First-principles data

ZnS (P3m1); Stillinger-Weber (force field); volume: 19.7 Å^3/atom [measured: ZnS (P63mc): volume 19.81 Å³/atom (diffraction)]
Cr2BaO5 (Pmmn), +3% axial strain in the [001] direction; HSE06; volume: 14.4 Å^3/atom
C20H10N2 (P-1), at 6 GPa; HSE06+D3 (remark: doubtful: the cell isn't fully relaxed); volume: 8.2 Å^3/atom [measured: C20H10N2 (P-1) at ambient pressure: volume 10.24 Å³/atom (100 K, diffraction)]
WV2Si6 (C222); HSE06; volume: 12.7 Å^3/atom
Y3P2Bi (P-3m1), external pressure of 2 GPa; r2SCAN; volume: 24.8 Å^3/atom
LiNa2SbS4 (I-4), 33% unlike-species pairs, I-4 ordering; PBEsol; volume: 22.4 Å^3/atom
Pd2GeS6 (C2/m); rev-vdW-DF2; volume: 19.3 Å^3/atom
ZrO2 (P3_121); AM05+U; volume: 25.2 Å^3/atom [measured: ZrO2 (P21/c): volume 11.88 Å³/atom (diffraction)]
RuAl2 (Fddd); r2SCAN; volume: 13.7 Å^3/atom
Cd2Zn6S5Te3 (P3m1); r2SCAN; volume: 24.3 Å^3/atom
Ga4V8BC3 (R3m), +1.6% (0001) biaxial strain; PBEsol; volume: 12.0 Å^3/atom
Ti2ReS2Se4 (P3m1); r²SCAN+D3(BJ); volume: 21.3 Å^3/atom
Zn4LaBa3 (P4/mmm); SevenNet-0 (machine-learned potential); volume: 32.4 Å^3/atom
NbV8 (I4/mmm); MACE-MPA-0 (machine-learned potential); volume: 13.9 Å^3/atom
AlZnTi (P6_3/mmc), +2% axial strain in the [1-100] direction; PBEsol; volume: 15.2 Å^3/atom
In3GaAs4 (I4/mmm), -0.8% biaxial strain in the (001) plane; PBEsol; volume: 21.4 Å^3/atom